Simulation summary

At the HSE06@PBE level, hexagonal CdSe (biaxially strained by +1.6% in the (11-20) plane, cell otherwise fixed) shows a calculated direct gap E_g,dir of 1.303 eV. In experiments on unstrained CdSe (P63mc), the band gap is 1.7 eV (300 K). According to DFT-PBEsol, HfZr2TiO8 (space group I-42m, #121) (+1.5% [100] uniaxial strain) has a calculated direct gap E_g,dir of 3.499 eV. According to DFT-PBE, BaTiO3 (space group Amm2, #38) (under biaxial strain of +2% in the (010) plane) has a calculated direct gap E_g,dir of 3.006 eV. Experiment gives unstrained BaTiO3 (P4mm) a smallest direct gap of 3.05 eV (298 K, optical absorption). At the GLLB-SC level, CdZn2O3 (space group Cm) (+2.25% uniaxial strain along [100], other dimensions held) shows a calculated direct gap E_g,dir of 1.509 eV. At the DFT (LDA) level, SnMgS2 (space group P4mm, #99) (P = 1 GPa) (remark: doubtful: the gap is so narrow that the bands may be crossed or inverted) shows a calculated direct gap E_g,dir of 0.816 eV. At the rSCAN level, ZrTiO4 (space group P-4m2) (at 6 GPa) shows a calculated direct gap E_g,dir of 2.959 eV. When ZrTiO4 (alloy, Pbcn) at ambient pressure is measured, the band gap is 3.65 eV (diffuse reflectance at room temperature). At the DFT-PBE level, Mg2CdZnO4 (space group P4/mmm) (-1% biaxial strain in the (110) plane) shows a calculated direct gap E_g,dir of 2.346 eV. At the DFT (LDA) level, a sheet of MoSSe (biaxial strain ε_∥ = +1.5%) shows a calculated direct gap E_g,dir of 1.365 eV. At the LDA+SOC level, Cs2TiF6 (space group P-3m1) (-1.5% biaxial strain in the (0001) plane) shows a calculated direct gap E_g,dir of 4.986 eV. According to PBE0, GaSc3O6 (space group R3, #146) has a calculated direct gap E_g,dir of 7.023 eV. At the DFT (LDA) level, γ-InSe (space group R3m, #160) shows a calculated direct gap E_g,dir of 0.218 eV. Experimentally, it has a smallest direct gap of 1.35 eV (rhombohedral). According to GW (G0W0@LDA), tetragonal HfO2 has a calculated direct gap E_g,dir of 6.545 eV. When HfO2 (phase not stated) is measured, the smallest direct gap is 5.9 eV.